Simulation summary

AlCu [P4/mmm], +2.25% (001) biaxial strain by DFT-PBEsol → atomic volume 13.2 Å^3/atom [lab value: unstrained AlCu (C2/m): volume 14.03 Å³/atom (diffraction)]
W3MoO12 [P4], -1% biaxial strain in the (100) plane by PBE0@PBE → theoretical band gap 3.03 eV
TaWMo2P4 [Pmm2], -1.6% biaxial strain in the (001) plane by DFT-r2SCAN → average DOS within approximately ±0.2 eV of the Fermi level 0.356 states/eV per atom, ΔE vs. the undeformed cell 11.68 meV/atom, direction-averaged in-plane stress σ_ip (positive for tension) -7.916 GPa
CsBa2AsBr2 [P-6m2], +1.5% (0001) biaxial strain by DFT-r2SCAN → ΔE vs. the undeformed cell 2.703 meV/atom, direction-averaged in-plane stress σ_ip (positive for tension) 0.687 GPa
SbBP2 [P3m1] by vdW-DF-C09 → atomic volume 17.9 Å^3/atom
In2GaAs2Sb [P-3m1], (0001)-plane biaxial strain: -2.4%, cell clamped out of plane by DFT-PBE → mean nearest-neighbour distance 2.789 angstrom, shortest Ga–neighbor distance in the first coordination shell 2.692 angstrom, maximum distance from Ga to its first-shell neighbors 2.692 angstrom
Ge3Sn [C2/m] by PET-OMat-S (machine-learned potential) (remark: without LO-TO splitting) → highest-frequency Γ mode without LO–TO splitting 259 cm^-1
Pb4SnSe5 [I4/mmm] by DFT-PBE → theoretical band gap 0.00 eV
Rb2NaBiCl6 [P4/mmm] by DFT-PBE → hole conductivity effective mass (directional harmonic mean) 2.205 mₑ
SnGe [R3m], (0001)-plane biaxial strain: +3%, cell clamped out of plane by DFT-PBEsol (remark: doubtful) → ΔE vs. the undeformed cell 17.17 meV/atom
CsSnIBr2 [P4/mmm], +2% uniaxial strain along [110], other dimensions held by DFT-PBEsol (remark: doubtful: the gap is so narrow that the bands may be inverted) → effective mass of electrons 0.05 mₑ
WC-type NbN, external pressure of 6 GPa by DFT-r2SCAN → atomic volume 10.7 Å^3/atom [lab value: NbN (P-6m2) at ambient pressure: volume 10.44 Å³/atom (diffraction)]
antiperovskite Sc3AlC [Pm-3m], lattice fixed to that of Sc3GaC by PET-OMat-S (machine-learned potential) → Hill shear modulus 83.35 GPa, Young's modulus (Voigt–Reuss–Hill average) 197.3 GPa, c11 220.7 GPa, c12 45.51 GPa, c44 80.64 GPa, ν_H 0.183
AgCuAl2 [P-6m2] by PET-OMat-S (machine-learned potential) → softest optical mode frequency at q = 0 (negative if unstable) 67.61 cm^-1
BaSrPd4Bi4 [C2/m] by DFT-r2SCAN (remark: doubtful: it includes the strain energy of another functional's geometry) → formation energy per atom -0.65 eV atom⁻¹
ZrTiS4 [P21/m] by revTPSS → theoretical minimum direct band gap 0.677 eV
HfGeSi2O8 [P3m1], external pressure of 1.5 GPa by BLYP → effective mass of electrons 0.73 mₑ
PtAl2 [Fm-3m], lattice fixed to that of PtIn2 by PET-OMat-S (machine-learned potential) → softest optical mode frequency at q = 0 (negative if unstable) 97.32 cm^-1
Ca2Si [Fm-3m] by r²SCAN+D3(BJ) → ν_H 0.216, aggregate compressional wave velocity V_P 6.305 km s⁻¹, transverse elastic wave velocity in the polycrystal 3.796 km s⁻¹, elastic-constant Debye temperature T_D 401.7 K
SnSi3 [P3m1], uniaxial [1-100] strain of +1.2% by PET-MAD-S 1.6 (machine-learned potential) (remark: without LO-TO splitting) → highest-frequency Γ mode without LO–TO splitting 467 cm^-1
MoSn3Se8 [P-3m1] by rev-vdW-DF2 → atomic volume 25.5 Å^3/atom
BN [Fmm2], +1.2% biaxial strain in the (010) plane by GFN1-xTB (tight binding) → softest optical mode frequency at q = 0 (negative if unstable) 646.9 cm^-1
B1 CrN by DFT (LDA) (remark: not the ground state; doubtful) → Hill shear modulus 119.5 GPa, Young's modulus (Voigt–Reuss–Hill average) 320.1 GPa, c11 619.1 GPa, c12 187.4 GPa, c44 78.69 GPa, ν_H 0.339 [lab value: Young's modulus 400 GPa (B1-NaCl); CrN (Fm-3m): C11 540 GPa (film, X-ray diffraction strain analysis of a polycrystalline coating), Poisson's ratio 0.22 (film)]
NaSbCl2I2 [P3m1] by PBE+D3(BJ) → atomic volume 30.7 Å^3/atom